Computed values

HSE06@PBE run on ordered MgSn₀.₅Si₀.₅O₃ (R3, #146), uniaxial ε_[0001] = +3%, ε⊥ = 0 finished: computed band gap = 5.2 eV
GLLB-SC run on matlockite-type BaFCl (P4/nmm) finished: computed band gap = 9.5 eV
MS2 run on WMo3Se5Te3 (P3m1) finished: computed band gap = 0.5 eV
rSCAN run on HfWCSi (R3m, #160), under biaxial strain of -1% in the (0001) plane finished: computed band gap = 0.0 eV
HSE06@PBE run on SnSi₂O₆ (C222, #21) finished: computed band gap = 5.1 eV
rVV10 run on PbBeS₂ (P6̄m2, #187) finished: computed band gap = 1.0 eV
GW (G₀W₀@PBEsol) run on geikielite (MgTiO₃) finished: computed band gap = 5.8 eV; vs expt.: band gap = 3.7 eV (geikielite)
PBE+D3(BJ) run on AuAsPF (P3m1, #156) finished: computed band gap = 0.0 eV
DFT (LDA) run on LiNbO3-type LiTaO₃ finished: computed band gap = 3.7 eV; vs expt.: band gap = 4.53 eV (powder, diffuse reflectance)
PBE+D4 run on ordered Mg₀.₂₅Zn₀.₇₅S (Pm, #6), uniaxial strain ε = +2.4% along [010] finished: computed band gap = 2.4 eV; vs expt.: Mg0.25Zn0.75S (alloy, P63mc): band gap = 3.95 eV (film, 300 K, optical transmission)
HSEsol run on Li₂MnO₂F (Cc, #9) finished: computed band gap = 2.0 eV
HSE06@PBE run on GeBiSb₃Se₇ (P3m1, #156) (remark: doubtful: the step to a band edge, which was taken from another method's bands, may not hold here) finished: computed band gap = 0.2 eV
HSE03 run on ordered Mg₀.₈Hg₀.₂O (Immm, #71) finished: computed band gap = 1.9 eV
PBE+D3 run on SnS₂ (I4̄2d, #122) finished: computed band gap = 1.7 eV; vs expt.: SnS2 (CdI2 type, P-3m1): band gap = 2.22 eV (single crystal, 300 K, indirect, allowed transitions, optical absorption)
PW91 run on TiHf₂S₄Se₂, two-dimensional crystal finished: computed band gap = 0.4 eV
DFT-r2SCAN run on Hg2SbI (P3m1) finished: computed band gap = 0.0 eV
DFT-PBEsol run on Fe₂CoPd (R3̄m, #166), fixed Fe₂CoNi cell finished: computed band gap = 0.0 eV
DFT-PBEsol run on buetschliite (K₂CaC₂O₆), uniaxial strain ε = +1.5% along [11̄00] finished: computed band gap = 4.4 eV
DFT-HSE06 run on SrPbY₄O₈ (Amm2, #38) finished: computed band gap = 4.2 eV
DFT-PBE run on ordered HfSn₀.₅Ge₀.₅O₄ (Immm, #71), +1% biaxial strain parallel to (100), zero out-of-plane strain finished: computed band gap = 2.0 eV
HSE06@PBE run on ZrSiO₄ (Imm2, #44), fixed GeSiO₄ cell finished: computed band gap = 6.0 eV; vs expt.: unstrained ZrSiO4 (body-centred tetragonal, I41/amd): band gap = 6.5 eV (approximate)
MS2 run on ScGaAlN3 (I4mm), -1% biaxial strain in the (001) plane finished: computed band gap = 1.2 eV
PBEsol0 run on KHgSb (P6₃/mmc, #194) (remark: doubtful: the step to a band edge, which was taken from another method's bands, may not hold here) finished: computed band gap = 0.7 eV; vs expt.: band gap = 0.2 eV (roughly, an indirect gap, at 10 K, by angle-resolved photoemission, on a single crystal)
DFT-r2SCAN run on Ge₃N₄ (Fd3̄m, #227), fixed Si₃N₄ cell finished: computed band gap = 3.5 eV
HSE06@PBE run on NaLiSiH₆ (F4̄3m, #216) finished: computed band gap = 2.5 eV
DFT-r2SCAN run on TaVRe (Imma), +1% uniaxial strain along [001] finished: computed band gap = 0.0 eV
DFT-PBE run on Na2FBr (R-3m) finished: computed band gap = 3.1 eV
DFT-PBE run on KAg₂Cl₃ (Immm, #71) finished: computed band gap = 1.6 eV
WC run on RuFe₅Pt₂ (Cmmm, #65), under +2.25% shear between [100] and [010] finished: computed band gap = 0.0 eV
DFT (LDA) run on ordered MgSe₀.₇₅S₁.₂₅ (P1, #1) finished: computed band gap = 0.5 eV
RPBE run on lonsdaleite (C) (P6₃/mmc, #194) finished: computed band gap = 3.4 eV; vs expt.: C (diamond, Fd-3m): band gap = 5.4 eV (0 K)
HSE06@PBE run on Bi2InSbTe6, sheet finished: computed band gap = 0.7 eV